How well do first-principles methods describe PbSb2O6-type CaSb2O6?

Band gap
- lab: 3.6 eV (layered structure)
- lab: 5.0 eV (powder, optical)
- calculated, mBJ: 4.65 eV
- calculated, PBEsol: 2.81 eV
- calculated, PBEsol+D3(BJ): 2.69 eV
- calculated, LDA: 2.43 eV
- calculated, HSE06: 4.78 eV
- calculated, PBE: 2.72 eV
- calculated, GW (G₀W₀@PBE): 4.87 eV
- calculated, G0W0 with spin-orbit coupling: 5.60 eV
- calculated, r2SCAN: 3.66 eV
- calculated, mTASK: 4.97 eV
- calculated, LAK: 3.71 eV
- calculated, PBE0: 5.63 eV
- calculated, DD-r2SCANH with spin-orbit coupling: 6.39 eV
- calculated, GW (G₀W₀@r2SCAN): 5.59 eV